Computed values

trigonal potassium hexafluoroiridate(IV) (P-3m1)
functional: vdW-DF-cx
cell volume per atom: 14.9 Å³/atom
measured: volume 15.00 Å³/atom (diffraction)

CuAu-I-type PtMn, +3% biaxial strain in the (100) plane
functional: HSE03
maximum local spin moment: 4.319 μ_B
measured: unstrained PtMn (P4/mmm): ordered moment 4.3 μB (for Mn, neutron diffraction)

rhombohedral Nb1 S6 Sn1 V1 (R3)
functional: rev-vdW-DF2
cell volume per atom: 20.6 Å³/atom

cubic As1 Bi3 Rh4 Ti4 (P-43m)
functional: PBEsol
strong optical absorption onset E_onset at 10 μm⁻¹: 1.541 eV
reflectance R at λ = 589 nm: 63.34 %
index of refraction at 589 nm: 4.990
optical constant k at λ = 589 nm: 4.310
optical constant k at λ = 193 nm: 1.668

trigonal B6 Bi3 P1 Sb2 (P3m1)
functional: r²SCAN
length of lattice vector a: 3.725 Å
cell length c: 18.25 Å
theoretical density: 7.319 g/cm^3
average nearest-neighbor distance ⟨d_NN⟩: 2.229 Å
min. Sb–1NN distance: 2.275 Å
longest center-to-vertex distance in the Sb coordination polyhedron: 2.284 Å

monoclinic Ga1 In1 Se2 Te1 (Cm)
functional: r²SCAN
calculated band gap: 0.00 eV

orthorhombic Co2 Si3 Ti1 Zr2 (Cmc21), -1% biaxial strain in the (001) plane
functional: r²SCAN
cell volume per atom: 14.6 Å³/atom

orthorhombic Co3 Fe8 Ni3 Pt2 (Amm2)
functional: PBEsol
density of states within about 0.4 eV of the Fermi energy: 1.041 states/eV per atom
spin polarization near the Fermi level: -35.14 %
maximum local spin moment: 2.672 μ_B

tetragonal Cr2 Lu1 O8 Y1 (I-4m2), spins ferromagnetic
functional: r²SCAN
cell volume per atom: 13.0 Å³/atom

monoclinic C8 Si6 Ta1 V1 (Pm), -1.5% uniaxial strain along [100]
functional: PBEsol
magnetic moment: 0.05 μB per atom

TiSiO4 (I41/a), +4.5% uniaxial strain along [110]
functional: r²SCAN
calculated band gap: 2.66 eV

tetragonal Be1 Cd1 Mg1 S4 Zn1 (I-4)
functional: PBEsol
electron band mass: 0.23 m₀

orthorhombic Cd1 Hg3 S1 Te3 (Amm2), +1% biaxial strain in the (001) plane
functional: PBE0
calculated E_g (direct): 0.641 eV

TiMoTaC3 (P3m1), -1% uniaxial strain along [0001]
functional: PBEsol
density of states within about 0.2 eV of the Fermi energy: 0.392 states/eV per atom
elastic strain energy: 1.442 meV per atom
tension-positive uniaxial stress: -4.239 GPa

orthorhombic Cr1 Fe1 H1 (Pmma), -0.75% biaxial strain in the (100) plane
functional: GAM
density of states within about 0.2 eV of the Fermi energy: 0.831 states/eV per atom
elastic strain energy: 1.950 meV per atom
average of the two in-plane principal stresses (tension taken as positive): -4.531 GPa

orthorhombic H1 Sc1 Se1 Te1 (Cmc21)
functional: r2SCAN+D3(BJ)
cell volume per atom: 23.7 Å³/atom

AlN (Fm-3m), -0.75% uniaxial strain along [001]
functional: MEAM (force field)
elastic strain energy: 0.608 meV per atom
tension-positive uniaxial stress: -3.084 GPa

AuGaS2 (I-42d)
functional: LDA
remark: without LO-TO splitting
highest phonon wavenumber at q = 0 (without LO–TO splitting): 368 cm⁻¹

monoclinic Au1 Ni1 S2 (P2/c)
functional: PET-OMat-S (machine-learned potential)
remark: without LO-TO splitting
highest phonon wavenumber at q = 0 (without LO–TO splitting): 365 cm⁻¹

Yb2O2S (P-3m1)
functional: r²SCAN
remark: 4f levels left out
hole effective mass (harmonic mean over directions): 0.909 m₀

monoclinic Co3 Ni1 V2 (C2)
functional: PBEsol+DMFT
largest local d moment surviving at long times in the paramagnet: 0.387 μ_B
largest equal-time local magnetic moment of any d shell: 1.862 μ_B
quasi-particle mass in units of the bare band mass: 1.551

monoclinic C3 Ge12 Sn1 (Pm)
functional: GFN1-xTB (tight binding)
wavenumber of the lowest-lying optical phonon at the Brillouin zone centre (negative if imaginary): -66.81 cm⁻¹

orthorhombic Ag2 O1 Pd1 (Cmcm)
functional: r²SCAN
cell volume per atom: 14.8 Å³/atom

In5GaAs3Sb3 (Pmm2), +0.75% biaxial strain in the (100) plane
functional: PBEsol+D3
calculated band gap: 0.00 eV

rutile niobium dioxide
functional: rSCAN
density of states within about 0.2 eV of the Fermi energy: 0.469 states/eV per atom

orthorhombic As1 Cd4 I1 Se2 (Aem2)
functional: B1WC
calculated band gap: 0.76 eV

trigonal Cd1 Mg1 O6 Zn4 (P3)
functional: HSE06
enthalpy of formation: -1.67 eV per atom

monoclinic La8 P4 S1 Se2 (C2/m), -2.4% uniaxial strain along [010]
functional: r²SCAN
length of lattice vector a: 12.08 Å
unit-cell edge length b: 11.78 Å
cell length c: 8.558 Å
theoretical density: 5.483 g/cm^3
average nearest-neighbor distance ⟨d_NN⟩: 2.938 Å
min. La–1NN distance: 2.929 Å

trigonal Ge1 Si1 Ta1 (P3112)
functional: rev-vdW-DF2
cell volume per atom: 15.5 Å³/atom

tetragonal Pb1 Se2 Zn1 (I-42d)
functional: PBEsol
calculated band gap: 0.76 eV

NaHTe (P21/m)
functional: PBEsol
compression modulus: 16 GPa

triclinic Br6 Ga1 K1 (P1)
functional: r²SCAN
cell volume per atom: 37.6 Å³/atom